First-principles data

HSE06 gives AgIn5S8 (space group F-43m) a calculated least direct gap of 1.03 eV, a calculated band gap with spin-orbit coupling of 0.97 eV, a density of 4.85 g/cm³ and an energy above competing phases of -3 meV/atom. In experiments on Ag0.5In2.5S4 (alloy, spinel, Fd-3m), the density is 4.92 g/cm³ (X-ray density). In experiments on AgIn5S8 (alloy, Fd-3m), the band gap is 1.79 eV (300 K, optical absorption edge). HSE06 predicts that MgZnTi$_2$O$_6$ (space group #146) has a calculated least direct gap of 5.04 eV. HSE06 predicts that Mg2SnGeP4 (space group I-4) has a calculated least direct gap of 2.27 eV and a calculated band gap with spin-orbit coupling of 2.26 eV. HSE06 predicts that SrZnPF (space group P4/nmm) has a calculated least direct gap of 1.71 eV and a calculated band gap with spin-orbit coupling of 1.69 eV.